Simulation summary

Q: What does LDA give for ordered Ge$_{0.5}$Sn$_{0.5}$O (P4mm, #99)?
A: The calculated minimum vertical band gap is 1.944 eV.

Q: What does LDA give for ordered Ba$_{0.5}$Sr$_{0.5}$HfO$_{3}$ (P4/mmm, #123) (shear strain of +4.5% between the [001] and [110] directions)?
A: The calculated minimum vertical band gap is 3.474 eV.

Task: estimate the revPBE result for Ni$_{5}$CuSb$_{2}$ (Amm2, #38).
Answer: density of electronic states g(E) within roughly 0.2 eV on either side of the Fermi level 0.913 states/eV per atom

Task: estimate the SevenNet-0+D3(BJ) (machine-learned potential) result for LaScBi2O6 (R3, rhombohedral) (remark: without LO-TO splitting).
Answer: highest-frequency Γ mode without LO–TO splitting 562 1/cm

Q: What does GGA-PBEsol give for ordered AlAs$_{0.8}$Sb$_{0.2}$ (R3m, #160) (+1.6% strain applied along the [0001] axis)?
A: The CBM effective mass is 0.32 m₀.

Q: What does GGA-PBEsol give for LaCu$_{2}$In (Fm$\bar{3}$m, #225) (-4.5% strain applied along the [111] axis)?
A: The softest optical mode frequency at q = 0 (negative if unstable) is 79.01 1/cm.

Q: What does r2SCAN+D3(BJ)+SOC give for ZrW$_{2}$N$_{3}$ (I4/mmm, #139) (constrained to the ZrV$_{2}$N$_{3}$ lattice)?
A: The density of electronic states g(E) within roughly 0.2 eV on either side of the Fermi level is 0.447 states/eV per atom.

Task: estimate the SevenNet-0 (machine-learned potential) result for TaNb$_{2}$C$_{3}$ (C2/m, #12) (C2/m configuration, 39% heteroatomic pairs).
Answer: configurational energy relative to the ordered C2/m structure containing 44% unlike pairs 0.376 meV per atom

Task: estimate the WC result for Lu (P63/mmc).
Answer: density of electronic states g(E) within roughly 0.2 eV on either side of the Fermi level 1.735 states/eV per atom and Fermi-surface average of v$_{F}$ 2.900 10⁵ m/s

Q: What does LAK give for KCNTe (Pbcm, #57)?
A: The harmonic average of the effective mass of holes over crystal directions is 1.472 m₀.

Q: What does GGA-PBE give for ordered CsI$_{0.75}$Br$_{0.25}$ (Im$\bar{3}$m, #229) (under 1.5 GPa pressure)?
A: The static dielectric constant ε$_{0}$ is 7.9.

Measurements on TiO2 (P42/mnm) at ambient pressure find a volume of 10.39 Å³/atom (300 K, diffraction).
Task: estimate the SCAN result for rutile (titanium dioxide) (under 6 GPa pressure).
Answer: cell volume per atom 10.2 A^3/atom

Q: What does MACE-MPA-0 (machine-learned potential) give for VCo$_{2}$Si$_{6}$ (P$\bar{3}$m1, #164)?
A: The C$_{44}$ is 86.64 GPa, the Poisson's ratio (Hill) is 0.301, the polycrystalline longitudinal sound velocity is 6.895 km/s, the aggregate shear-wave velocity V$_{S}$ is 3.682 km/s and the Debye characteristic temperature from elastic data is 511.7 K.

Task: estimate the GGA-PBEsol result for Fe$_{7}$CoNi$_{6}$ (P4/mmm, #123) (+2.4% strain applied along the [001] axis).
Answer: density of electronic states g(E) within roughly 0.4 eV on either side of the Fermi level 0.969 states/eV per atom, spin polarization around the Fermi energy -19.55 %, highest spin moment of any atom 2.488 μ_B, energy difference ΔE with respect to the unstrained lattice 3.335 meV per atom and applied uniaxial stress (σ > 0 for tension) 4.530 GPa

Task: estimate the GGA-PBE result for ordered In$_{0.5}$Ga$_{0.5}$As$_{0.5}$Sb$_{0.5}$ (Pmm2, #25) (+1.2% isotropic strain within the (001) plane).
Answer: softest optical mode frequency at q = 0 (negative if unstable) 49.80 1/cm

Task: estimate the GGA-PBEsol result for GaAl$_{5}$N$_{3}$P$_{3}$ (P3m1, #156).
Answer: cell volume per atom 14.9 A^3/atom